Calculated properties

With DFT (PBE), we obtain for the (110) surface of zinc-blende InP (F-43m) (10.5 Å film) a calculated energy band gap of 1.06 eV. In the lab, bulk InP (cubic (-43m), F-43m) shows a band gap of 1.35 eV.
With HSE06@PBE, we obtain for the chalcopyrite AGSe(110) surface (I-42d) (4.3 Å thin film) a calculated energy band gap of 3.07 eV. Experimentally, bulk AgGaSe2 (I-42d) has a band gap of 1.79 eV (single crystal, 80 K, optical absorption edge).